Calculated properties

crystal & space group & system & method & remark & result & measured \\
\hline
Al$_{5}$Rh$_{2}$ & P6$_{3}$/mmc, #194 & Sn substitutional on Al (SnAl) (next to 8 Al and 4 Rh), sublattice concentration 1/20 & HSE06 hybrid DFT & - & average DOS within approximately ±0.4 eV of the Fermi level 0.183 states/eV per atom & - \\
TiPdSi & P-62m & (10-10) surface, 3.7 Å film & GGA-PBEsol & - & WF 4.62 eV & - \\
Pd$_{2}$ZrMg & Fm$\bar{3}$m, #225 & - & r2SCAN+D3(BJ)-ATM & - & average DOS within approximately ±0.2 eV of the Fermi level 0.605 states/eV per atom; mean magnitude of the group velocity on the Fermi surface 5.478 10⁵ m/s & - \\
V3Ru & Cmcm & (001) surface, 10.4 Å film & DFT-LDA & - & average DOS within approximately ±0.2 eV of the Fermi level 0.998 states/eV per atom & - \\
Fe3Co4Pt2Ni & P4mm & neutral Ni vacancy, 40-atom cell & r2SCAN meta-GGA & - & largest atomic shift in the host crystal 0.092 Å & - \\
Al$_{11}$MgN$_{8}$As$_{4}$ & Cm, #8 & near pair & PET-OMat-S (machine-learned potential) & - & E(pair) − E(isolated defects) 0.583 eV & - \\
Ti3VTe8 & R-3m & - & r2SCAN+D3(BJ) & - & lattice constant a 7.467 Å; c lattice constant 20.58 Å & - \\
SnCdK$_{2}$S$_{4}$(100) surface & I$\bar{4}$, #82 & 18.1 Å slab & HISS & - & valence band maximum below the vacuum level 6.82 eV & - \\
Ga$_{2}$AlSi$_{3}$P$_{3}$ & Cm, #8 & - & DFT-LDA & doubtful & m$_{e}$* 0.32 mₑ & - \\
Ga$_{5}$Ni & I4/mcm, #140 & Mn substitutional on Ni (MnNi), sublattice concentration 1/4 & r2SCAN meta-GGA & - & lattice constant a 6.352 Å; c lattice constant 9.411 Å; average bond length at the dopant site (10 nearest neighbors) 2.530 Å; ΔV/V (per-atom volumes) 0.577 % & - \\
IrSbTe(001) surface & P2$_{1}$3, #198 & 6.4 Å slab & PET-MAD-S 1.6 (machine-learned potential) & - & surface energy γ 1.05 J/m^2 & - \\
CaKClBr$_{2}$ & Cmcm, #63 & - & GGA-PBEsol & - & direction-averaged hole mass m$_{h}$ (harmonic mean) 1.252 mₑ; Hill shear modulus 11.00 GPa; Young's modulus (Voigt–Reuss–Hill average) 28.24 GPa; Poisson's ratio (Voigt–Reuss–Hill average) 0.283; longitudinal wave velocity of the polycrystalline aggregate 3.445 km/s & - \\
LaScCu4 & P6/mmm & - & r2SCAN meta-GGA & - & lattice constant a 4.248 Å; c lattice constant 6.908 Å; ρ 6.738 g/cc; average distance from each atom to its closest neighbor 2.640 Å; shortest interatomic contact 2.452 Å & - \\
CuAu$_{4}$Pd$_{3}$ & C2/m, #12 & - & r2SCAN meta-GGA & - & shortest interatomic contact 2.750 Å & - \\
PdY$_{3}$(100) surface & Pnma, #62 & 10.4 Å slab & GGA-PBEsol & - & computed bandgap 0.00 eV & bulk PdY3 (Pnma): band gap 0 eV (metallic, no gap) \\
Ga$_{5}$In$_{4}$Zn & P1, #1 & - & GGA-PBEsol & - & lattice constant a 5.711 Å; lattice constant b 6.555 Å; c lattice constant 6.739 Å & - \\
GaN & - & (110) film, about 8 Å thick, with In for the outermost Ga & vdW-DF3-opt1 & doubtful & WF 4.04 eV & - \\
ZnCd$_{5}$Se$_{5}$Te & Pmm2, #25 & Au substitutional on Cd (AuCd) (site 5 of 5), sublattice concentration 1/10 & DFT-LDA & doubtful & total spin magnetic moment of the cell 0.353 μ_B; highest spin moment of any atom 0.100 μ_B & - \\
BaSe$_{3}$ & P2$_{1}$2$_{1}$2, #18 & Br substitutional on Se (BrSe) (site 2 of 3), sublattice concentration 1/24 & r2SCAN+D4 & doubtful & substitutional energy -0.75 eV & - \\
V$_{3}$CaO$_{8}$(110) surface & C2/m, #12 & 4.7 Å slab & vdW-DF2 & - & valence band maximum below the vacuum level 6.35 eV & - \\
BaPd2Ga & Pmmn & (100) surface, 8.7 Å film & SevenNet-l3i5 (machine-learned potential) & - & surface energy γ 0.57 J/m^2 & - \\
Pd$_{6}$Ca$_{2}$Sb(100) surface & C2/m, #12 & 14.2 Å slab & GGA-PBEsol & - & average DOS within approximately ±0.2 eV of the Fermi level 0.457 states/eV per atom & - \\
Ga$_{3}$RuCa$_{2}$ & P6$_{3}$/mmc, #194 & - & PET-OMAD-S (machine-learned potential) & without LO-TO splitting & maximum zone-center phonon frequency (no LO-TO splitting) 229 cm^-1 & - \\
HgBeS$_{2}$ & Pna2$_{1}$, #33 & - & r2SCAN meta-GGA & - & computed bandgap 1.97 eV & - \\